{"formula": "Sc2Se3 (scandium sesquiselenide)", "sg": "P-3m1", "xc": "rev-vdW-DF2", "average volume per atom [Å^3/atom]": 24}
{"formula": "La3Pt2Cu4", "sg": "C2/m", "xc": "MACE-MPA-0 (machine-learned potential)", "average volume per atom [Å^3/atom]": 22}
{"formula": "GaCd2CuTe2S2", "sg": "C2", "xc": "DFT-PBEsol", "average volume per atom [Å^3/atom]": 26}
{"formula": "Pb4ZnNi2", "sg": "C2/m", "xc": "DFT-PBEsol", "average volume per atom [Å^3/atom]": 21}
{"formula": "Ga3InSe3S", "sg": "Pm", "xc": "r²SCAN+D3(BJ)", "average volume per atom [Å^3/atom]": 25}
{"formula": "MgHgCd2S4", "sg": "Cm", "xc": "MACE-MPA-0 (machine-learned potential)", "average volume per atom [Å^3/atom]": 26}
{"formula": "cubic cesium cadmium tribromide", "xc": "PET-OMAD-S (machine-learned potential)", "average volume per atom [Å^3/atom]": 33, "measured": "volume 30.28 Å³/atom (diffraction)"}
{"formula": "ordered ScSe0.5S0.5", "sg": "P63/mmc", "xc": "DFT-r2SCAN", "average volume per atom [Å^3/atom]": 19}
{"formula": "In3AsSb2", "sg": "C2/m", "xc": "DFT-PBEsol", "average volume per atom [Å^3/atom]": 26}
{"formula": "Sc5AsSe5", "sg": "C2/m", "xc": "DFT-PBEsol", "average volume per atom [Å^3/atom]": 21}
{"formula": "Y3CBi", "sg": "P63/mmc", "xc": "SevenNet-l3i5 (machine-learned potential)", "average volume per atom [Å^3/atom]": 25}
{"formula": "Pt2Rh2TiScMg2", "sg": "P-42m", "xc": "DFT-r2SCAN", "average volume per atom [Å^3/atom]": 16}
{"formula": "Ga5Cd3Mg", "sg": "Fmm2", "xc": "DFT-PBEsol", "average volume per atom [Å^3/atom]": 19}
{"formula": "AlSb", "sg": "P63/mmc", "xc": "DFT-r2SCAN", "average volume per atom [Å^3/atom]": 23, "measured": "AlSb (F-43m): volume 28.86 Å³/atom (diffraction)"}
{"formula": "InIr", "sg": "C2/m", "xc": "DFT-r2SCAN", "average volume per atom [Å^3/atom]": 18}
{"formula": "Sc4SnSe3", "sg": "Cmmm", "xc": "DFT-PBEsol", "average volume per atom [Å^3/atom]": 21}
{"formula": "MoTi3N2", "sg": "C2/m", "xc": "PET-MAD-S 1.6 (machine-learned potential)", "average volume per atom [Å^3/atom]": 12}
{"formula": "AlSiS3", "sg": "P-31m", "xc": "rev-vdW-DF2", "average volume per atom [Å^3/atom]": 19}
{"formula": "Pt4Au", "sg": "C2/m", "xc": "PET-OMat-S (machine-learned potential)", "average volume per atom [Å^3/atom]": 16}
{"formula": "ZnMgCu7Ca3", "sg": "R3m", "xc": "DFT-HSE06", "average volume per atom [Å^3/atom]": 18}
{"formula": "RuMnCaP2", "sg": "F222", "xc": "DFT-PBEsol", "average volume per atom [Å^3/atom]": 15}
{"formula": "Co2Ti2Y", "sg": "I4/mmm", "xc": "SevenNet-0 (machine-learned potential)", "remark": "doubtful: it relaxed to a cell whose proportions differ from the given one's by over 8%", "average volume per atom [Å^3/atom]": 17}
{"formula": "Al6Ni2RhPt3", "sg": "I4mm", "xc": "DFT-PBEsol", "average volume per atom [Å^3/atom]": 13}
{"formula": "In8Ir2CaSr", "sg": "Pmm2", "xc": "PET-MAD-S 1.6 (machine-learned potential)", "average volume per atom [Å^3/atom]": 24}